First-principles data

ordered InTe₀.₂₅Se₀.₅S₀.₂₅ in P3m1, No. 156, Bi incorporated on the Te sublattice, 1 in every 4 substituted / PBEsol+D3(BJ) (remark: doubtful: the moment doesn't fit the electron count, so bands are partly filled on this k-mesh) / net spin moment of the cell 0.672 μB / largest spin moment on one atom 0.292 μB
ordered Cd₀.₅Zn₀.₅S₀.₅Se₀.₅ in P3m1, No. 156 / HSE06@PBE / theoretical widest gap near the Fermi level 1.540 eV / theoretical gap between filled and empty levels 1.540 eV [measured: Cd0.5Zn0.5S0.5Se0.5 (wurtzite, P63mc): band gap = 2.43 eV (film, 300 K, optical transmission)]